Calculated properties

- Ti3AlN (space group Pm-3m), +3% uniaxial strain along [110], other dimensions held: MACE-MPA-0+D3(BJ) (machine-learned potential) (remark: without LO-TO splitting) top zone-centre optical mode 512 cm^-1
- B2 iron monoaluminide, under uniaxial strain of -2% in the [001] direction: EAM (force field) (remark: without LO-TO splitting) top zone-centre optical mode 270 cm^-1
- PdFe (space group Pm-3m): DFT-LDA (remark: not the ground state; without LO-TO splitting) top zone-centre optical mode 183 cm^-1
- W4Se7Te (space group P3m1), -1.2% biaxial strain in the (0001) plane: PET-MAD-S 1.6+D3(BJ) (machine-learned potential) (remark: without LO-TO splitting) top zone-centre optical mode 315 cm^-1
- MoAg (space group Cmme): GGA-PBEsol (remark: without LO-TO splitting) top zone-centre optical mode 221 cm^-1
- GeSi7 (space group P-43m), +1% uniaxial strain along [111]: MACE-MPA-0 (machine-learned potential) (remark: without LO-TO splitting) top zone-centre optical mode 408 cm^-1
- KCuTiN2 (space group P-4m2), -0.5% biaxial strain in the (001) plane: PET-OMAD-S (machine-learned potential) (remark: without LO-TO splitting) top zone-centre optical mode 547 cm^-1
- epsilon-FeSi (space group P213): GGA-PBEsol (remark: without LO-TO splitting) top zone-centre optical mode 482 cm^-1; vs experimental value: highest zone-centre phonon = 436 cm⁻¹ (cubic B20, Raman scattering)
- omega-titanium, at 8 GPa: MEAM (force field) (remark: without LO-TO splitting) top zone-centre optical mode 278 cm^-1
- GePb7 (space group P-43m): GGA-PBE (remark: without LO-TO splitting) top zone-centre optical mode 151 cm^-1
- rhombohedral antimony triiodide (space group R-3), -0.5% equibiaxial strain in (0001): PBE+D3(BJ) (remark: without LO-TO splitting) top zone-centre optical mode 165 cm^-1; vs experimental value: unstrained SbI3 (R-3): highest zone-centre phonon = 177 cm⁻¹ (powder, Au mode, dispersed in Nujol, infrared absorption)
- MgCdPI (space group P3m1), -1% equibiaxial strain in (0001): PET-OMAD-S+D3(BJ) (machine-learned potential) (remark: without LO-TO splitting) top zone-centre optical mode 398 cm^-1
- CsAu2I3 (space group Cmcm): PET-OMat-S (machine-learned potential) (remark: without LO-TO splitting) top zone-centre optical mode 146 cm^-1
- Ag2VNbO6 (space group Fm-3m), in the unit cell of Na2VNbO6: MACE-MPA-0 (machine-learned potential) (remark: without LO-TO splitting) top zone-centre optical mode 885 cm^-1
- niobium pentoxide (Nb2O5) (space group Pbam): GGA-PBEsol (remark: without LO-TO splitting) top zone-centre optical mode 985 cm^-1; vs experimental value: Nb2O5 (H, P2/m): highest zone-centre phonon = 995 cm⁻¹ (298 K)
- CaCdZn6S8 (space group P-42m): GGA-PBE (remark: without LO-TO splitting) top zone-centre optical mode 339 cm^-1
- H2HfTeO6 (space group R-3): PET-MAD-S 1.6 (machine-learned potential) (remark: without LO-TO splitting) top zone-centre optical mode 1378 cm^-1
- cubic SrTiO3 (space group Pm-3m), +2% uniaxial strain along [110]: r2SCAN+rVV10 (remark: without LO-TO splitting) top zone-centre optical mode 542 cm^-1; vs experimental value: unstrained SrTiO3 (cubic perovskite, Pm-3m): highest zone-centre phonon = 546 cm⁻¹ (earlier experimental reports)
- RbYOTe (space group Pmm2): GGA-PBEsol (remark: without LO-TO splitting) top zone-centre optical mode 393 cm^-1
- ordered AlAs0.5Sb0.5 (space group R3m), +2% (11-20) biaxial strain, out-of-plane dimension fixed: GGA-PBE (remark: without LO-TO splitting) top zone-centre optical mode 328 cm^-1
- ordered GaTe0.5Se0.25S0.25 (space group P3m1): SevenNet-0+D3(BJ) (machine-learned potential) (remark: without LO-TO splitting) top zone-centre optical mode 276 cm^-1
- Sn2CGe (space group Pmm2): r²SCAN (remark: without LO-TO splitting) top zone-centre optical mode 591 cm^-1
- AlB2-type titanium diboride: GGA-PBEsol (remark: without LO-TO splitting) top zone-centre optical mode 902 cm^-1
- Ni2NF (space group P-4m2): PET-MAD-S 1.6 (machine-learned potential) (remark: without LO-TO splitting) top zone-centre optical mode 844 cm^-1